DFT results

Formula  Space group  System  Theory  Theoretical energy band gap [eV]  experiment
GaAlBSb3  Cm  P1 order with 57% unlike pairs  DFT-LDA  0.3  -
Hf3SnSe8  R-3m  -  HSE06+D3(BJ)  0.0  -
HF3  P21/m  -  HSE06+D3(BJ)  5.7  -
SnZrBr6  C2/m  -  rev-vdW-DF2  1.9  -
LaLuCu2O5  Cm  -  HSE06 hybrid DFT  0.0  -
CeNiSi  P63/mmc  -  MN12-SX  0.0  -
Pb5Sn2Se7  Immm  43% unlike-species pairs, Immm ordering  HSE06 hybrid DFT  0.3  -
delafossite PdCoO2  R-3m  +2% axial strain in the [0001] direction  DFT (PBEsol)  0.0  unstrained PdCoO2 (delafossite, R-3m): band gap = 0 eV (metallic, no gap)